GaV4N2S (P-6m2) | r2SCAN meta-GGA | atomic volume: 11.9 Å³/atom
orthorhombic GeTa (Immm) | r2SCAN meta-GGA | atomic volume: 17.4 Å³/atom
tetragonal AuCu2Pd (I4/mmm) | r2SCAN meta-GGA | atomic volume: 13.8 Å³/atom
hexagonal Ge4Sn2V6Y (P6/mmm) | r2SCAN meta-GGA | atomic volume: 16.3 Å³/atom
Bi4MnS7 (C2/m) | r²SCAN+rVV10 | atomic volume: 24.2 Å³/atom; vs experiment: volume 24.44 Å³/atom (293 K, diffraction)
orthorhombic Ag3AuCa4 (Pmm2) | r2SCAN meta-GGA | atomic volume: 26.3 Å³/atom
Na3MoO4(IO3) (P-1) | r2SCAN meta-GGA | atomic volume: 15.3 Å³/atom
rhombohedral Co5Ga2Y2 (R-3m) | r2SCAN meta-GGA | atomic volume: 15.0 Å³/atom
hexagonal RuSn2Th6 (P-62m) | r2SCAN meta-GGA | atomic volume: 29.1 Å³/atom
Mg7PtGe2 (P3m1) | r2SCAN meta-GGA | atomic volume: 20.3 Å³/atom
cubic NiRhScY (F-43m) | r2SCAN meta-GGA | atomic volume: 17.9 Å³/atom
SrSiN2 (I-42d) | r2SCAN meta-GGA | atomic volume: 13.1 Å³/atom; vs experiment: SrSiN2 (P21/c): volume 13.71 Å³/atom (150 K, diffraction)
tetragonal Pd4Sb3ScSr2 (P-4m2) | r2SCAN meta-GGA | atomic volume: 23.0 Å³/atom
rhombohedral B2CoO6Si (R-3) | r²SCAN+U | atomic volume: 8.2 Å³/atom
tetragonal Au2Rh2V (I4/mmm) | r2SCAN meta-GGA | atomic volume: 15.2 Å³/atom
trigonal AgBr6NbRb (P-31c) | r²SCAN+rVV10 | atomic volume: 34.2 Å³/atom
orthorhombic Al5Co6W (Cmmm) | r2SCAN meta-GGA | atomic volume: 11.9 Å³/atom
monoclinic BaF8HgNa2 (P2/m) | r2SCAN meta-GGA | atomic volume: 15.4 Å³/atom
Sc2V4Ga3C3 (C2/c) | r2SCAN meta-GGA | atomic volume: 13.0 Å³/atom
triclinic Cu2FeO6Sb (P1) | r²SCAN+U | atomic volume: 10.6 Å³/atom
trigonal Ge4O9Pb (P321) | r2SCAN meta-GGA | atomic volume: 12.8 Å³/atom; vs experiment: volume 12.78 Å³/atom (diffraction)
orthorhombic Ba3OSb2 (Pbam) | r²SCAN+rVV10 | atomic volume: 33.5 Å³/atom; vs experiment: volume 33.35 Å³/atom (293 K, diffraction)
hexagonal OPb3Zr5 (P6_3/mcm) | r2SCAN meta-GGA | atomic volume: 20.5 Å³/atom
Fe6NiIr (Cmmm) | r2SCAN meta-GGA | atomic volume: 12.2 Å³/atom